DFT results

FePd₆Cu in P4/mmm, #123
functional: PBEsol
volume per atom: 13.9 Å3/atom

Sb₂S₂Se in R-3m, #166
functional: HSE06+D3
volume per atom: 25.3 Å3/atom

HfVMo₂N₂ in Amm2, #38
functional: r²SCAN
volume per atom: 12.6 Å3/atom

C15 LaOs₂ in Fd-3m, #227
functional: HSE06
volume per atom: 19.0 Å3/atom
measured: volume = 19.29 Å³/atom (diffraction)

niobium monosulfide in P-6m2, #187
functional: r²SCAN
volume per atom: 15.6 Å3/atom
measured: volume = 15.55 Å³/atom (diffraction)

LuBiO2 in R-3m, -0.75% uniaxial strain along [0001]
functional: SevenNet-l3i5 (machine-learned potential)
volume per atom: 17.4 Å3/atom

Hg3MgSTe3 in R3m
functional: SG4
volume per atom: 31.9 Å3/atom

BaSrSnS₄ in I4mm, #107
functional: HSE06
volume per atom: 26.9 Å3/atom

B₄P₂AsSb in P3m1, #156
functional: PET-OMat-S (machine-learned potential)
volume per atom: 13.9 Å3/atom

TiRuAs in P-62m, #189
functional: r²SCAN
volume per atom: 14.9 Å3/atom

VAu₂ in Cmcm, #63
functional: r²SCAN
remark: doubtful
volume per atom: 16.7 Å3/atom
measured: volume = 15.93 Å³/atom (diffraction)

K2NiF4-type La₂NiO₄, +4.5% uniaxial strain along [001]
functional: r²SCAN
remark: not the ground state
volume per atom: 13.7 Å3/atom
measured: unstrained La2NiO4 (I4/mmm): volume = 13.61 Å³/atom (diffraction)

Rb in I4/mmm
functional: PBEsol
volume per atom: 86.0 Å3/atom
measured: Rb (Im-3m): volume = 88.14 Å³/atom (77 K, diffraction)

NaCa₃Ta₄N₈ in R-3m, #166, +0.75% uniaxial strain along [11-20]
functional: r²SCAN
volume per atom: 12.0 Å3/atom

La₂Pt₃Cd₃ in Amm2, #38
functional: PBEsol
volume per atom: 22.0 Å3/atom

NbRu₇ in Fm-3m, #225
functional: r²SCAN
volume per atom: 14.1 Å3/atom

Pb₂CaB₆O₁₂ in R-3, #148, -2.25% biaxial strain in the (0001) plane
functional: rev-vdW-DF2
volume per atom: 11.5 Å3/atom

dysprosia in P-3m1, #164
functional: PBEsol
volume per atom: 13.2 Å3/atom
measured: Dy2O3 (Ia-3): volume = 15.01 Å³/atom (diffraction)

In5Br4I in C2/m
functional: PBEsol
volume per atom: 34.7 Å3/atom

SnBe₃S₃Se in Pmm2, #25
functional: HSE06
volume per atom: 18.4 Å3/atom

Sc₄BiSe₃ in Pmmm, #47, +1.2% uniaxial strain along [010]
functional: PET-OMat-S (machine-learned potential)
volume per atom: 22.6 Å3/atom

Lu3TiO in Pm-3m
functional: SevenNet-0 (machine-learned potential)
volume per atom: 20.0 Å3/atom

MnC₁₈N₅H₁₆O₄ in P-1, #2, +4.5% uniaxial strain along [001]
functional: rVV10
volume per atom: 9.8 Å3/atom
measured: unstrained MnC18N5H16O4 (P-1): volume = 9.96 Å³/atom (296 K, diffraction)

Ga4P2AsSb in P3m1, -1.5% biaxial strain in the (0001) plane
functional: N12
volume per atom: 22.0 Å3/atom